Computed values

r2SCAN+U gives Li2BiCo3O8 [R-3m] a bulk modulus B<sub>0</sub> of 136 GPa. r²SCAN gives mullite-type YMn2O5 a bulk modulus B<sub>0</sub> of 180 GPa. r²SCAN predicts that tetragonal BaZrO<sub>3</sub> [I4/mcm] has a bulk modulus B<sub>0</sub> of 161 GPa. GGA-PBEsol gives Heusler Ru<sub>2</sub>FeSi a bulk modulus B<sub>0</sub> of 266 GPa. r²SCAN gives hexagonal GaTi<sub>3</sub>N<sub>2</sub> [P6<sub>3</sub>/mmc] a bulk modulus B<sub>0</sub> of 195 GPa. r2SCAN+U predicts that rhombohedral La<sub>2</sub>ZnNiO<sub>6</sub> [R-3] has a bulk modulus B<sub>0</sub> of 175 GPa. r2SCAN+rVV10 gives orthorhombic LiSi<sub>2</sub>N<sub>3</sub> [Cmc2<sub>1</sub>] a bulk modulus B<sub>0</sub> of 171 GPa. r²SCAN predicts that monoclinic Ac<sub>2</sub>Hg<sub>2</sub>Sn<sub>3</sub> [C2/m] has a bulk modulus B<sub>0</sub> of 56 GPa. r2SCAN+rVV10 gives In4SbAs3 [P-43m] a bulk modulus B<sub>0</sub> of 56 GPa. r²SCAN gives tetragonal Ti<sub>2</sub>GaSb<sub>3</sub> [P-4m2] a bulk modulus B<sub>0</sub> of 98 GPa. r²SCAN predicts that hexagonal V<sub>3</sub>Re<sub>2</sub>Ge [P6<sub>3</sub>/mmc] has a bulk modulus B<sub>0</sub> of 260 GPa. r²SCAN gives LiCu2Ge [Fm-3m] a bulk modulus B<sub>0</sub> of 103 GPa. r²SCAN predicts that Tb2Sn2O7 [Fd-3m] has a bulk modulus B<sub>0</sub> of 189 GPa. r2SCAN+rVV10 gives orthorhombic Ca<sub>2</sub>BiO<sub>2</sub>(AsO<sub>4</sub>) [Cmc2<sub>1</sub>] a bulk modulus B<sub>0</sub> of 79 GPa. r2SCAN+U gives CaMn4O8 [P-1] a bulk modulus B<sub>0</sub> of 96 GPa. r²SCAN gives tetragonal Pd<sub>5</sub>InAs [P4/mmm] a bulk modulus B<sub>0</sub> of 160 GPa. r2SCAN+rVV10 predicts that Aurivillius-phase SrBi2Ta2O9 [Cmc21] has a bulk modulus B<sub>0</sub> of 84 GPa. r²SCAN predicts that monoclinic Sc<sub>3</sub>SiTe<sub>2</sub> [C2/m] has a bulk modulus B<sub>0</sub> of 70 GPa. r²SCAN predicts that MnGa4O8 [C2/m] has a bulk modulus B<sub>0</sub> of 169 GPa. r2SCAN+rVV10 gives orthorhombic LiSr<sub>3</sub>Al [Cmcm] a bulk modulus B<sub>0</sub> of 19 GPa. r²SCAN predicts that rhombohedral InGeTe<sub>3</sub> [R-3] has a bulk modulus B<sub>0</sub> of 19 GPa. r2SCAN+U predicts that monoclinic FePO4 [P21/c] has a bulk modulus B<sub>0</sub> of 59 GPa. In experiments on FePO4 (P3121), the bulk modulus is 24.2 GPa (high-pressure neutron powder diffraction). r2SCAN+rVV10 gives orthorhombic Cu<sub>2</sub>MgSiSe<sub>4</sub> [Pmn2<sub>1</sub>] a bulk modulus B<sub>0</sub> of 68 GPa. r²SCAN gives monoclinic La<sub>7</sub>Rh<sub>5</sub> [C2/m] a bulk modulus B<sub>0</sub> of 43 GPa.